Calculated properties

According to PBE, KEuPt2As2 (space group P-3m1) (remark: doubtful) has a mean density of states in a window of roughly ±0.2 eV centred on EF of 0.904 states/eV per atom and a degree of spin polarisation around EF of 3.41 %.

At the PBEsol level, NaSn₂As₂ (space group #166) ((0001) biaxial strain, ε = -0.75%) shows a volume of 25 A^3/atom. As measured, unstrained NaSn2As2 (R-3m) has a volume of 25.55 Å³/atom (diffraction).

At the PBEsol level, Zn2SeS (space group P-4m2) shows a formation enthalpy of -0.7 eV atom⁻¹.

At the PBEsol level, In2GaS3 (space group Immm) shows a mean density of states in a window of roughly ±0.2 eV centred on EF of 0.309 states/eV per atom.